crystal & symmetry & theory & result & measured \\
\hline
orthorhombic Ga2BaTe4 & #66 & r2SCAN+rVV10 & volume 34.9 Å³ per atom & - \\
LaOF & P4/nmm & r2SCAN & theoretical band gap 4.92 eV & - \\
monoclinic NbI3Br2 & #12 & r2SCAN+D4 & density 4.74 g/cm³; energy above competing phases 2 meV/atom & - \\
monoclinic GaKSi2O6 & #5 & r2SCAN & net moment 0.00 μB per atom & - \\
beta-Co2As2O7 & C2/m & r2SCAN & volume 11.8 Å³ per atom & Co2As2O7 (P-1): volume 11.81 Å³/atom (295 K, diffraction) \\
triclinic MnCu3O5 & #2 & r2SCAN & largest atomic moment 2.65 μB; magnetisation 0.00 T; size of the spin polarisation at Fermi level 100 %; lead of parallel spins over the best other order -34 meV per magnetic atom & - \\
Na2SnO3 & C2/m & HSE06 & theoretical least direct gap 4.50 eV & Na2SnO3 (C2/c): band gap 4.2 eV (powder, diffuse reflectance at room temperature) \\
hexagonal AlCs2H3 & #186 & HSEsol & theoretical least direct gap 2.15 eV; density 3.15 g/cm³; energy above competing phases 37 meV/atom & - \\
monoclinic SnCs4F6 & #8 & HSE06 & theoretical least direct gap 4.85 eV & - \\
Na5GaO4 & P42mc & r2SCAN & density 2.92 g/cm³; cohesive energy 3.61 eV/atom & Na5GaO4 (orthorhombic, Pbca): density 3.04 g/cm³ \\
tetragonal VCrMnO6 & #102 & r2SCAN+U & density 4.89 g/cm³ & - \\
orthorhombic lead aluminate & #40 & HSE06 & theoretical band gap 5.27 eV & - \\